First-principles data

| Compound | Symmetry | System | Theory | Remark | Average volume per atom [Å3/atom] | observed |
|---|---|---|---|---|---|---|
| Pb2SnSSe2 | I4mm | - | HSE06 hybrid DFT | - | 28.1 | - |
| A15 Nb3Bi | - | - | GGA-PBEsol | - | 18.7 | - |
| In2AlGaAs2Sb2 | Pm | under biaxial strain of +1.5% in the (001) plane | r2SCAN meta-GGA | - | 29.3 | - |
| YSc2InN4 | Cmmm | under biaxial strain of +0.5% in the (001) plane | PET-OMAD-S (machine-learned potential) | - | 12.4 | - |
| MgZn2O3 | Pmm2 | - | r2SCAN meta-GGA | - | 11.8 | - |
| Pd5Ag2Cu | I4/mmm | - | HSE12 | - | 15.2 | - |
| 2H-germanium | - | under biaxial strain of +2.4% in the (11-20) plane | AM05 | - | 24.1 | unstrained Ge (Fd-3m): volume = 22.63 Å³/atom (298 K, diffraction) |
| Na2NiSnTe4 | I-4 | - | GAM | doubtful: it relaxed to a cell whose proportions differ from the given one's by over 8% | 35.0 | - |
| magnesium oxide (MgO) | - | under biaxial strain of +3.6% in the (110) plane | rigid-ion Morse (force field) | - | 10.0 | unstrained MgO (Fm-3m): volume = 9.34 Å³/atom (diffraction) |
| TiTaCN | R-3m | - | r2SCAN+SOC | - | 10.4 | - |
| Ba2HfTaO6 | Fm-3m | - | DFT-LDA | - | 13.5 | - |
| eta-AuSn4 | Ccce | under biaxial strain of +1.6% in the (010) plane | r2SCAN+SOC | - | 25.7 | unstrained AuSn4 (Aea2): volume = 24.84 Å³/atom (diffraction) |